{"formula": "CaI2", "sg": "P63mc", "xc": "DFT (LDA)", "calculated lowest direct bandgap [eV]": 3.955}
{"formula": "CaHgCl4", "case": "sheet", "xc": "PBE+D3(BJ)", "ionization potential [eV]": 7.91}
{"formula": "B2 FeSi", "xc": "DFT-r2SCAN", "V/N [A^3/atom]": 10.2}
{"formula": "WMoO6", "sg": "Pmm2, orthorhombic", "case": "uniaxially strained by -0.75% along [001]", "xc": "HSE06@PBE", "calculated VBM–CBM gap [eV]": 1.84}
{"formula": "Si4Ge3C", "sg": "P-43m, cubic", "case": "under biaxial strain of +3% in the (001) plane, other dimensions fixed", "xc": "DFT-r2SCAN", "mean nearest-neighbour distance [Å]": 2.197, "minimum first-shell distance around C [Å]": 2.070, "longest center-to-vertex distance in the C coordination polyhedron [Å]": 2.070}
{"formula": "Al2PAs", "sg": "R3m, rhombohedral", "xc": "DFT-r2SCAN", "m_e* [m_e]": 0.32}
{"formula": "AlB3N4", "sg": "Pmm2, orthorhombic", "case": "under 8 GPa", "xc": "GFN1-xTB (tight binding)", "m_e* [m_e]": 0.92}
{"formula": "AsI3", "sg": "R-3", "xc": "PET-MAD-S 1.6+D3(BJ) (machine-learned potential)", "V/N [A^3/atom]": 37.9, "experiment": "volume 40.19 Å³/atom (diffraction)"}
{"formula": "In2SeS", "sg": "P3m1, trigonal", "xc": "HSE06@PBE", "calculated lowest direct bandgap [eV]": 1.094}
{"formula": "Ti6GaAs", "sg": "P-6m2, hexagonal", "xc": "DFT (LDA)", "remark": "doubtful: it includes the strain energy of another functional's geometry", "ΔE_f [eV per atom]": -0.47}
{"formula": "TaHfC2", "sg": "P-6m2, hexagonal", "case": "fixed TaNbC2 cell", "xc": "DFT-PBE", "density of electronic states g(E) within roughly 0.2 eV on either side of the Fermi level [states/eV per atom]": 0.269, "average v_F [10⁵ m/s]": 6.300}
{"formula": "ScCl3", "sg": "R-3, rhombohedral", "case": "under biaxial strain of +4.5% in the (0001) plane, other dimensions fixed", "xc": "PBE+D3(BJ)", "harmonic mean of the directional hole effective masses [m_e]": 1.460, "energy difference ΔE with respect to the unstrained lattice [meV/atom]": 17.78, "mean in-plane stress σ_∥ (positive = tensile) [GPa]": 2.274}